First-principles data

Pb3MgS2SeTe [I4mm, tetragonal], ε_[110] = -0.8%, uniaxial by DFT (PBEsol) -> volume 27.1 Å³/atom
InFe2Hf2 [P4/mbm, tetragonal] by MACE-MPA-0 (machine-learned potential) -> volume 16.9 Å³/atom
ordered Ta0.5Nb0.5O2 [Pmn21, orthorhombic] by MACE-MPA-0 (machine-learned potential) -> volume 12.2 Å³/atom
C6H3F3 [C2/c, monoclinic] by r2SCAN+D3(BJ) -> volume 10.7 Å³/atom; vs expt.: volume = 11.65 Å³/atom (233 K, diffraction)
Ti2AlAuO6 [P4/mmm, tetragonal], under 3 GPa pressure by DFT (PBEsol) -> volume 10.7 Å³/atom
K4HF3 [Pm-3m, cubic] by PET-MAD-S 1.6 (machine-learned potential) -> volume 19.4 Å³/atom
C26H16O2 [P2/c] by SevenNet-0+D3(BJ) (machine-learned potential) -> volume 9.1 Å³/atom
Al2Cr [Pnma, orthorhombic], ferromagnetically ordered by r2SCAN meta-GGA -> volume 14.1 Å³/atom
GaAu4Ca2Ge3 [P-4m2, tetragonal], ε_[001] = +1%, uniaxial by PET-OMat-S (machine-learned potential) -> volume 21.1 Å³/atom
strontium nitride [C2/m, monoclinic], ε_[100] = +3%, uniaxial by PET-OMat-S (machine-learned potential) -> volume 21.9 Å³/atom
arsenic pentachloride [C2/m, monoclinic], under 1.5 GPa pressure by rev-vdW-DF2 -> volume 24.2 Å³/atom
rock-salt GaTe [Fm-3m], +0.5% uniaxial strain along [110] by PET-OMat-S (machine-learned potential) -> volume 26.0 Å³/atom; vs expt.: unstrained GaTe (C2/m): volume = 29.94 Å³/atom (diffraction)
HfZrTi6Mn4 [I4/mmm], at 10 GPa by DFT (PBEsol) -> volume 14.0 Å³/atom
Cu3AlPt2TaTi [Pmm2, orthorhombic], -1% (001) biaxial strain by r2SCAN meta-GGA -> volume 14.2 Å³/atom
Pu3Sn [P4mm], +1% biaxial strain in the (100) plane by MACE-MPA-0 (machine-learned potential) (remark: doubtful) -> volume 26.1 Å³/atom
MnLaGe [P4/nmm, tetragonal], ε_[001] = +1%, uniaxial by BEEF-vdW -> volume 21.7 Å³/atom